DFT results

r2SCAN+rVV10 shifted to the HSE06 gap predicts that (PCl₄)(ICl₂) (P4̄2₁m) has an ordinary-ray index of refraction at a wavelength of 589 nm of 2.01 and a real part of the refractive index for E ∥ c at 589 nm of 1.89.
r²SCAN predicts that Ag₃Au₁₃ (Amm2) has an avg. Bader vol. (Ag) of 15.3 Å3 and an avg. Bader vol. (Au) of 18.0 Å3.
HSE predicts that RbAg2PS4 (I-42m) has a computed minimum vertical gap between the valence and conduction bands of 2.76 eV and a computed band gap with SOC of 2.27 eV.
r²SCAN gives SrV₃O₉ (C222₁) a band gap pressure coefficient of -1.5 meV/GPa, a computed volume deformation potential of the band gap a_V of 0.04 eV, a computed rate of change of the minimum vertical gap with the natural logarithm of volume of 0.01 eV, a normalized volume derivative of the magnetic moment, (V/M)(dM/dV) of 0.21 and a bulk modulus under hydrostatic loading of 27.0 GPa.
r2SCAN+rVV10 gives ordered AgI₀.₇₅Br₀.₂₅ (I4̄2m) an effective mass of electrons of 0.22 mₑ.
r²SCAN predicts that Pt₂Ag₅ (C2/m) has a real part ε_1 of the complex permittivity for 633 nm light of -8.0 and an imaginary part of the dielectric function at 633 nm of 15.
r2SCAN shifted to the HSE06 gap with spin–orbit coupling gives Rb₃Sr₂PaTe₆ (C2/m) a refractive index at 589 nm normal to the ab plane of 2.49, a n (E ∥ b, λ = 589 nm) of 2.66 and a n (E ∥ a, λ = 589 nm) of 2.66.
Experimentally, URhSn (P-62m) has an ordered moment of 2.1 μB (for U, neutron scattering). r²SCAN predicts that URhSn (P6̄2m) has a largest magnetic moment from the spin density integrated over an atomic sphere of 2.31 μB.
r2SCAN with spin–orbit coupling predicts that Ra₃CdNb₂O₉ (P3̄m1) has a magnitude of the valence-band spin splitting of 0.00 meV, a valence-band spin-splitting coefficient α of 0.00 eV Å, a CB spin splitting of 0.00 meV and a conduction-band spin-splitting constant α of 0.00 eV Å.
r²SCAN predicts that ErMg₂ Laves phase has an avg. Bader vol. (Er) of 25.8 Å3 and an avg. Bader vol. (Mg) of 19.7 Å3.
r²SCAN gives K₃Pb(HF₂)F₆ (C2/c) a Bader partial charge averaged over K sites of 0.91 e, a Bader partial charge averaged over Pb sites of 2.49 e, a Bader partial charge averaged over H sites of 0.73 e and a Bader partial charge averaged over F sites of -0.74 e.
r²SCAN gives CaAu₁₂In₆ (R3̄) an Au–In nearest-neighbor distance of 2.74 angstrom and a Ca–Au nearest-neighbor distance of 2.99 angstrom.
r²SCAN predicts that Sr₂LaRh₉ (R3̄m) has a plasma energy ħω_p of 3.31 eV, a root mean square (RMS) electron velocity on the Fermi surface of 3.01 ×10⁵ m/s, a λ × ρ_0 of 15.3 ×10⁻¹⁶ Ω m², a lowest plasma frequency ω_p of 2.08 eV, a plasma frequency along the direction where it is highest of 3.77 eV and a resistivity–mean free path product along the best axis of 12.3 ×10⁻¹⁶ Ω m².
r²SCAN gives Y₂AgZn₄Ga₃ (P4̄m2) a L* value of 76, a colour parameter a* of 0.00, a color parameter b* of 0.00 and a C* (CIELAB color) of 0.00.
r2SCAN+U predicts that NaMnSi₂O₆ (C2/c) has an avg. Bader vol. (Na) of 7.8 Å3, an avg. Bader vol. (Mn) of 7.8 Å3, an avg. Bader vol. (Si) of 2.8 Å3 and an avg. Bader vol. (O) of 14.2 Å3.
r2SCAN+U predicts that Li₃VCl₆ (C2) has a V magnetic moment of 1.76 μB.
r2SCAN+U predicts that Ni₅O₆ (C2/m) has a hole band mass in a direction inclined at 34° to [100] of 0.91 mₑ, a valence-band hole effective mass at an angle of 34° to the reciprocal axis c* of 3.5 mₑ and a hole effective mass along [010] of 3.6 mₑ.
r²SCAN gives Nb2RuIr (P4/mmm) an avg. Bader vol. (Nb) of 13.0 Å3, an avg. Bader vol. (Ru) of 17.3 Å3 and an avg. Bader vol. (Ir) of 20.1 Å3.
r2SCAN+U predicts that Fe₁₀OF₁₉ (P1) has a Fe 3d orbital occupancy per atom of 6.1, a normalized first moment of the occupied Fe 3d projected density of states about the VBM of -3.67 eV, an O 2p orbital occupancy per atom of 5.2, a normalized first moment of the occupied O 2p projected density of states about the VBM of -3.41 eV, a F 2p orbital occupancy per atom of 5.7 and a normalized first moment of the occupied F 2p projected density of states about the VBM of -5.62 eV.
r²SCAN predicts that LiGaSi (F-43m) has an avg. Bader vol. (Li) of 3.4 Å3, an avg. Bader vol. (Ga) of 20.7 Å3 and an avg. Bader vol. (Si) of 25.4 Å3.
r2SCAN+rVV10 shifted to the HSE06 gap gives C₁₂H₁₆N₂O₄ (P2₁/c) a threshold energy for direct absorption of 1 per micrometer of 4.38 eV, a computed absorption onset relative to the band gap of 0.01 eV, a threshold energy for direct absorption of 10 per micrometer of 4.47 eV, an α at 589 nm (direct transitions only) of 0.00 per μm and an ideal PCE at 0.5 μm absorber thickness (direct transitions only) of 0.0 %.
r²SCAN predicts that AgAu2 (P-3m1) has a nearest-neighbour spacing d(Au–Au) of 2.80 angstrom and a nearest-neighbour spacing d(Ag–Ag) of 2.82 angstrom.
r²SCAN gives SrMg₂Au₄ (I4/mmm) a hyperbolic window width of 0.00 eV and a mean ε2 over 800–2500 nm (interband only, no Drude term) of 24.
r2SCAN+rVV10 predicts that CsTmSnCl₆ (P312) has a Tm–Cl nearest-neighbor distance of 2.60 angstrom, a Sn–Cl nearest-neighbor distance of 2.83 angstrom and a Cs–Cl nearest-neighbor distance of 3.43 angstrom.